First-principles data

Compound & Symmetry & Case & Functional & Result & measured \\
\hline
monoclinic NiPt & P2/m & - & BEEF-vdW & DOS within ~0.4 eV of E$_{F}$ 1.414 states/eV per atom; spin polarization near E$_{F}$ -46.86 %; highest spin magnetic moment among all atomic sites 0.765 μ_B & Ni0.5Pt0.5 (alloy, Fm-3m): ordered moment 0.28 μB (for Ni, magnetic diffuse neutron scattering) \\
rhombohedral Hf$_{2}$Se$_{3}$ & R$\bar{3}$ & - & SG4 & DOS within ~0.4 eV of E$_{F}$ 0.424 states/eV per atom & - \\
rhombohedral Ba$_{3}$Ti$_{4}$O$_{9}$ & R$\bar{3}$m & Va$_{Ba}^{0}$ defect (9-fold site), simulation box of 32 atoms & r2SCAN & DOS within ~0.4 eV of E$_{F}$ 0.275 states/eV per atom; spin polarization near E$_{F}$ 76.65 %; net spin magnetisation per cell 5.992 μ_B; highest spin magnetic moment among all atomic sites 0.685 μ_B & - \\
MgSnIn4S8 & R3m & Hg substituting for In (6-fold site), 1 in 8 & AM05 & DOS within ~0.4 eV of E$_{F}$ 0.158 states/eV per atom & - \\
rhombohedral La$_{8}$SnBi$_{4}$Te$_{3}$ & R$\bar{3}$m & In$_{Bi}$ defect (site 1 of 2), 1/8 substitution & PBEsol & DOS within ~0.4 eV of E$_{F}$ 0.402 states/eV per atom & - \\
trigonal molybdenum mononitride & P31c & As$_{Mo}$ defect (site 1 of 2), 1/24 substitution & HSE06 & DOS within ~0.4 eV of E$_{F}$ 0.290 states/eV per atom & - \\
tetragonal ScMnRh$_{2}$ & P4/mmm & Ag$_{Rh}$ defect, 1/16 substitution & r2SCAN & DOS within ~0.4 eV of E$_{F}$ 0.366 states/eV per atom; spin polarization near E$_{F}$ 22.27 %; net spin magnetisation per cell 36.16 μ_B; highest spin magnetic moment among all atomic sites 4.085 μ_B & - \\
monoclinic InAl$_{3}$B$_{4}$As$_{8}$ & Cm & O$_{As}$ defect (site 7 of 8), 1/24 substitution & MS-PBEl & DOS within ~0.4 eV of E$_{F}$ 0.092 states/eV per atom & - \\